Simulation summary

WO3 (P21/c) by r2SCAN+U → cell volume per atom 13.2 Å3/atom; vs observed: WO3 (P4/nmm): volume = 13.83 Å³/atom (diffraction)